| crystal | symmetry | functional | result | lab value |
|---|---|---|---|---|
| HoTb$_2$Li$_3$Se$_6$ | No. 12 | r²SCAN | volume per atom 23.2 Å^3/atom | - |
| C$_4$H$_4$Al$_2$Br$_6$N$_2$ | No. 14 | r2SCAN+rVV10 | volume per atom 20.1 Å^3/atom | volume = 20.47 Å³/atom (123 K, diffraction) |
| ScZrCSe | P-3m1 | r²SCAN | reflectivity for light of wavelength 450 nm 36 %; reflectivity for light of wavelength 550 nm 36 %; reflectivity for light of wavelength 633 nm 37 %; reflectivity for light of wavelength 650 nm 36 % | - |
| MgFeInO4 | Imma | r2SCAN+U | avg. spin mag. moment per Fe (own + induced) 5 μ_B | - |